DFT results

Compound  Symmetry  System  Method  Result  expt.
C₅Si₃  No. 215  -  revPBE  transverse sound velocity v_t of the polycrystalline aggregate 8.192 km/s; θ_D from elastic constants 1271 K  -
willemite-II silicon nitride  -  neutral vacant Si site, 28-atom cell, Si-rich  PBE+D2  E_form 10.5 eV  -
CaAl2Si2-type BaCd2As2  P-3m1  (10-11) surface, 10.6 Å film  HSE06  ionisation energy 4.1 eV  -
ordered ZnS₀.₅Se₀.₅  No. 160  Mg incorporated on the Zn sublattice (next to 3 S and 1 Se), 1 in 14  PBE0@PBE  calculated max. energy gap near E_F 3.414 eV; calculated ε(lowest unoccupied) − ε(highest occupied) 3.414 eV  -
ordered Al₀.₂₅Ga₀.₇₅Sb  No. 215  -  PBE+D3(BJ)  atomic volume 29 A^3/atom  -
InGaScAlO6  R3  -  MACE-MPA-0 (machine-learned potential)  C44 74.73 GPa; highest zone-center phonon frequency of the computed cell 640.2 cm⁻¹; enthalpy of mixing ΔH_mix from the R3 end members InGaAl₂O₆ and InGaSc₂O₆ 6.044 meV/atom; Poisson's ratio ν_H in the Hill approximation 0.290; polycrystalline longitudinal elastic wave velocity v_l 7.115 km/s; transverse sound velocity v_t of the polycrystalline aggregate 3.868 km/s  -
ordered PbCd₀.₅Hg₁.₅SeTe₂  No. 8  -  PBEsol  ΔE_f -0.2 eV atom⁻¹  -
ZnCdC2O6  R-3  neutral C interstitial, 40-atom cell, from the pure elements  MACE-MPA-0 (machine-learned potential)  E_form 3.9 eV  -
AlAs₇In₆  No. 119  neutral vacant As site (site 2 of 4), 28-atom cell  HSE06+D4  calculated ε(lowest unoccupied) − ε(highest occupied) 0.000 eV  -
(010) orthorhombic magnesium germanium nitride surface  No. 33  13.3 Å film  PBE0@PBE  calculated energy band gap 4.2 eV  MgGeN2 (Pna21): band gap = 4.28 eV (film, optical transmittance)
GeSi4  Cm  -  r2SCAN  unit-cell parameter a 6.712 angstrom; b-axis lattice constant 3.875 angstrom; lattice constant c 15.97 angstrom  -
BiNaO₆Zr₂  No. 12  -  PBE  atomic volume 17 A^3/atom  -